Computed values

formula  space group  system  theory  remark  result  measured
Y₂B₃C  Imm2, orthorhombic  -  MACE-MPA-0 (machine-learned potential)  -  compression modulus 178 GPa  -
In2Al2N3P  C2  -  HSE03  -  calculated E_g (direct) 1.154 eV  -
Cu₄Ni  I4/m, tetragonal  (001) biaxial strain, ε = -2.4%  EAM (force field)  -  strain energy E_s 7.000 meV atom⁻¹; average in-plane stress (tensile positive) -4.249 GPa  -
GaV₂  I4/mmm, tetragonal  -  DFT-PBEsol  -  θ_D^el 504.8 K  -
Ir₂Nb₃Ta₃  R32, rhombohedral  -  DFT-r2SCAN  -  crystallographic density D_x 14.71 g/cm³; average nearest-neighbour interatomic distance 2.645 Å; lattice parameter a 7.275 Å; lattice constant c 8.912 Å; mean Ta-site bond distance (CN = 14) 2.988 Å  -
LaSc2InN4  P4/mmm  on the lattice of YSc2InN4  DFT-r2SCAN  -  electronic density of states near the Fermi level (within about 0.2 eV) 0.129 states/eV per atom  -
TaZrCN  Pmm2  -  PET-OMat-S (machine-learned potential)  -  lowest optical-branch frequency at the BZ center (negative for an imaginary mode) 135.4 cm-1  -
In₂Ni  Fm3̄m, cubic  (001) biaxial strain, ε = +1%  vdW-DF3-opt1  -  volume per atom 19.4 Å^3/atom  -
Al₂BaC₂  P3̄m1, trigonal  same cell size and shape as SrAl₂C₂  DFT-r2SCAN  -  average nearest-neighbour interatomic distance 2.221 Å; mean Ba-site bond distance (CN = 18) 3.204 Å  -
Au₂RbK₂CsP₂  Pm, monoclinic  (001) biaxial strain, ε = +2%  DFT-HSE06  without LO-TO splitting  ω_max(Γ) 300 cm-1  -
BiCaBaF  P4/nmm, tetragonal  -  DFT-HSE06  -  calculated E_g (direct) 1.667 eV  -
Ba2YAg5S6  C2/m  +1% biaxial strain in the (010) plane  DFT-r2SCAN  without LO-TO splitting  ω_max(Γ) 317 cm-1  -
Hg₂Cd₃SeTe₄  R3m, rhombohedral  (101̄0) biaxial strain, ε = -2.4%  DFT-PBEsol  without LO-TO splitting  ω_max(Γ) 168 cm-1  -
γ-GaSe  R3m  -  r2SCAN+rVV10  -  volume per atom 24.6 Å^3/atom  GaSe (P63/mmc): volume 24.13 Å³/atom (diffraction)
GaZnAgSr  R3m, rhombohedral  -  HISS  -  calculated electronic band gap 0.00 eV  -
In₅B₂Sb₇  I4̄m2, tetragonal  -  DFT-r2SCAN  -  ΔE_f 0.13 eV atom⁻¹  -
MgCaSe₂  P4/mmm, tetragonal  -  DFT-r2SCAN  -  calculated electronic band gap 1.92 eV  -
anti-ReO3 copper nitride  -  (110) biaxial strain, ε = +1.6%  HISS  -  calculated electronic band gap 1.21 eV  unstrained Cu3N (Pm-3m): band gap 1.75 eV
RuIrTiGe  I4̄m2, tetragonal  -  DFT-HSE06  -  ΔE_f -0.84 eV atom⁻¹  -
Sb2GeO5  Cmc21  -  MACE-MPA-0 (machine-learned potential)  -  maximum zone-centre phonon frequency ω_max of the modelled cell 796.1 cm-1  -
Ca₄AsP₁₁  P1, triclinic  biaxially strained by +2% in the (100) plane, cell otherwise fixed  DFT-HSE06  -  calculated electronic band gap 1.81 eV  -
AgRhMo₆  Pm3̄, cubic  -  DFT-PBEsol  -  calculated electronic band gap 0.00 eV  -
LiCsTeCl₆  P312, trigonal  pressure: 8 GPa  DFT-r2SCAN  -  lowest optical-branch frequency at the BZ center (negative for an imaginary mode) -62.40 cm-1; ⟨ε_∞⟩ 3.805; long-wavelength refractive index n_∞ averaged over polarisation directions 1.951; Δn (n_e − n_o) -0.023  -
Ga5Al3Sb4As4  Amm2  -  DFT-HSE06  -  calculated E_g (direct) 0.918 eV  -